In the lab, BaRuO3 (R-3m) shows a volume of 13.78 Å³/atom (diffraction).
Q: What does r2SCAN give for BaRuO3 (Cmcm)?
A: The volume is 18.4 Å³ per atom.

Task: estimate the r2SCAN result for Zr16Al4C13S7 (P3m1).
Answer: volume 14.7 Å³ per atom

Q: What does r2SCAN+rVV10 give for Pt7Au3Se20 (C2/m)?
A: The volume is 20.7 Å³ per atom.

Task: estimate the r2SCAN result for NaCaLa3Pt5As5 (Cc).
Answer: volume 22.2 Å³ per atom

Q: What does r2SCAN give for CoNiAl2 (Fm-3m)?
A: The volume is 11.7 Å³ per atom.

Q: What does r2SCAN+rVV10 give for KPd2InGe (P4/nmm)?
A: The volume is 21.7 Å³ per atom.

Task: estimate the r2SCAN+rVV10 result for CsY3Hf2Zr2N8 (R-3m).
Answer: volume 14.0 Å³ per atom

Task: estimate the r2SCAN+rVV10 result for Ca2PbF6 (Pnma).
Answer: volume 13.2 Å³ per atom

Task: estimate the HSE06 result for ZnBeS2 (I-42d).
Answer: volume 16.9 Å³ per atom

Q: What does r2SCAN give for MnTi2O4 (Fd-3m)?
A: The volume is 11.2 Å³ per atom.

Task: estimate the r2SCAN result for Ba10(O2)(PO4)6 (P-1).
Answer: volume 16.4 Å³ per atom

Q: What does r2SCAN+rVV10 give for Ta5SeS (I4mm)?
A: The volume is 17.8 Å³ per atom.

Q: What does r2SCAN give for Fe3Ga2 (R-3m)?
A: The volume is 13.7 Å³ per atom.

Q: What does r2SCAN give for Ca10(O2)(PO4)6 (P-6) (no spin)?
A: The volume is 12.7 Å³ per atom.

Q: What does r2SCAN give for V5B6 (Pmma)?
A: The volume is 8.6 Å³ per atom.

Experiment gives VS (P63/mmc) a volume of 14.21 Å³/atom (diffraction).
Q: What does r2SCAN give for VS (P63/mmc)?
A: The volume is 15.7 Å³ per atom.